* tetragonal Sr-Ba-Cd compound Sr2BaCd in #99: r²SCAN+SOC density of states N(E) averaged over approximately E_F ± 0.2 eV 1.014 states/eV per atom, mean Fermi velocity ⟨v_F⟩ 3.031 10⁵ m/s
* monoclinic Mg2ZnCdSe4 (magnesium zinc cadmium selenide) in #8, +3% biaxial strain in the (010) plane, other dimensions held: DFT-r2SCAN softest optical mode frequency at q = 0 (negative if unstable) 49.23 cm^-1, mean electronic dielectric constant ε_∞ 5.241, static refractive index n(0) averaged over directions 2.289
* rhombohedral AuInSe2 (gold indium selenide) in #160: DFT-HSE06 calculated band gap E_g 0.00 eV
* rock-salt TiC in #225, +1.5% uniaxial strain along [001], other dimensions held: HSE03 calculated band gap E_g 0.00 eV
* trigonal ordered GaTe0.75Se0.25 in #156, at 4.5 GPa: r²SCAN+D3(BJ) volume per atom 25.8 Å3/atom
* monoclinic BeMg3Te4 (beryllium magnesium telluride) in #8: DFT-r2SCAN formation enthalpy -0.87 eV atom⁻¹
* trigonal KBiS2 (potassium bismuth sulfide) in #164: DFT (LDA) volume per atom 25.8 Å3/atom; vs measured: KBiS2 (R-3m): volume 27.18 Å³/atom (293 K, diffraction)
* Co2RhAl3 in P4/mmm: DFT-HSE06 calculated band gap E_g 0.00 eV
* rhombohedral Sr2IrGe (strontium iridium germanide) in #160: DFT-r2SCAN e-ph resistivity at 300 K (I ∥ ab) 21.93 μΩ-cm, ρ_ph(300 K) along c 93.43 μΩ-cm, λ_ep 0.479, electronic mean free path ℓ at 300 K 6.613 nm
* InHCl in I4/mmm, at 2 GPa: DFT-HSE06 (remark: doubtful: two programs disagree under PBEsol; without LO-TO splitting) highest phonon wavenumber at q = 0 (without LO–TO splitting) 4329 cm^-1
* ZrTa2Rh9 in P-3m1, +1% uniaxial strain along [11-20]: HSE03 volume per atom 14.6 Å3/atom
* Mg3ZnO4 in P-6m2, +3% uniaxial strain along [11-20]: rigid-ion Morse (force field) volume per atom 11.2 Å3/atom
* Al2S3 in Cc: DFT-HSE06 mass per unit volume 2.261 g/cm^3, average nearest-neighbor distance 2.221 Å, lattice constant a 11.34 Å, lattice constant b 6.497 Å, cell parameter along the c axis 7.027 Å, interaxial angle β in the conventional cell 121.6 degrees; vs measured: Al2S3 (wurtzite): density 2.55 g/cm³
* cubic Pt6AuAs (platinum gold arsenide) in #225: DFT-PBEsol formation enthalpy 0.01 eV atom⁻¹
* Mg4ZnO5 in R-3m: DFT-PBEsol formation enthalpy -2.54 eV atom⁻¹
* orthorhombic Ti-Nb-Pd compound Ti2NbPd in #65: DFT-r2SCAN lattice constant a 4.510 Å, lattice constant b 4.511 Å, cell parameter along the c axis 6.446 Å, mass per unit volume 7.472 g/cm^3, average nearest-neighbor distance 2.769 Å, mean Pd–neighbor distance (8 nearest neighbors) 2.767 Å